Calculated properties

Calculations on Bi2ZnPtO6 (P21/c) with r2SCAN yield an ε(0) of 28.3.

Calculations on NaAlMo2O8 (C2/c) with r2SCAN yield an ε(0) of 7.6.

Calculations on MnGa2Se4 (I-42m) with r2SCAN and PBEsol+U yield an ε(0) of 10.4.

Calculations on wurtzite-stannite Cu2ZnSnS4 with r2SCAN yield an ε(0) of 11.1.

Calculations on ordered Sc0.25Ga0.75N (Cm) with r2SCAN yield an ε(0) of 11.0.

With PBEsol, we obtain for GdNbO4 (C2/c) an ε(0) of 21.8.

With r2SCAN, we obtain for Ca4PdO6 (R-3c) an ε(0) of 15.9.

Calculations on SrB4S7 (Pmn21) with r2SCAN yield an ε(0) of 10.8.

Calculations on Rb2Te2 (P-62m) with r2SCAN and r2SCAN+rVV10 yield an ε(0) of 5.8.

Calculations on La2HfO5 (Pnma) with r2SCAN yield an ε(0) of 23.2.

Calculations on Ba3Rh(CN)3 (P63/m) with r2SCAN yield an ε(0) of 13.7.

With r2SCAN and r2SCAN+rVV10, we obtain for Cs3BiSe3 (P213) an ε(0) of 7.7.

Calculations on VO3 (C2/m) with r2SCAN+rVV10 and HSE06 yield an ε(0) of 12.9.

With r2SCAN, we obtain for RbSr(CO3)F (P-6m2) an ε(0) of 6.9.

With r2SCAN and r2SCAN+rVV10, we obtain for NbOBr2 (C2) an ε(0) of 13.1.

With r2SCAN and r2SCAN+rVV10, we obtain for CaHI (P4/nmm) an ε(0) of 7.9.

Calculations on SnTeSe4 (C2/m) with r2SCAN and r2SCAN+rVV10 yield an ε(0) of 51.1.

Calculations on CuCr3O8 (C2/m) with r2SCAN+U and PBEsol+U yield an ε(0) of 16.8.

With r2SCAN and r2SCAN+rVV10, we obtain for 1T-PtS2 (P-3m1) an ε(0) of 16.2.

Calculations on Sr2Hf3O8 (C2/m) with r2SCAN yield an ε(0) of 14.2.

With r2SCAN+U+rVV10 and HSE06, we obtain for vacancy-ordered double perovskite Cs2WCl6 (Fm-3m) an ε(0) of 5.1.

Calculations on ZnAu2O4 (I41/amd) with r2SCAN yield an ε(0) of 8.2.

With r2SCAN, we obtain for ScAl3N4 (Cm) an ε(0) of 9.6. In experiments on Sc0.25Al0.75N (alloy, wurtzite, P63mc), the static permittivity is 22 (film, along c, 300 K, capacitance-voltage).

With r2SCAN+U and HSE06, we obtain for betaI-Li2CoSiO4 an ε(0) of 6.2.